DFT results

The (100) surface of Ti6Ni2N (C2/m) (10.1 Å film) was studied in DFT (r2SCAN), where its density of states within about 0.2 eV of the Fermi energy equals 1.141 states/eV per atom.

Within optB88-vdW, CuGeP₂ (I4̄2d) is found to have a theoretical E_gap of 0.00 eV.

Within DFT (r2SCAN), BiTaO4 (P-1) is found to have a theoretical largest Eg near the Fermi energy of 3.305 eV and a theoretical energy of the lowest unoccupied state relative to the highest occupied state of 3.305 eV. Experimentally, it has a band gap of 2.77 eV (powder, UV-visible diffuse reflectance).

Within GW (G0W0@r2SCAN), rock-salt LaN (Fm-3m) is found to have a theoretical E_gap of 0.29 eV.

AgSn (I4/m) was studied in hybrid DFT (HSE06) (remark: doubtful: it includes the strain energy of another functional's geometry), where its ΔHf equals 0.09 eV/atom.

Within HISS, a 2D sheet of Ti₂Pt₃S₅Se₅ (Cm) (2-layer) (remark: doubtful: this k-mesh is coarse for a metal) is found to have an electron affinity (EA) of 5.50 eV.

Within DFT-PBEsol, a neutral vacant Pd site (VPd) in CsPdTe (C2/m) (36-atom supercell) is found to have a density of states within about 0.4 eV of the Fermi energy of 0.488 states/eV per atom.

Within DFT-PBEsol, a neutral S vacancy in a sheet of AlSCl (36-atom cell, from the pure elements) is found to have an E_f of 3.93 eV.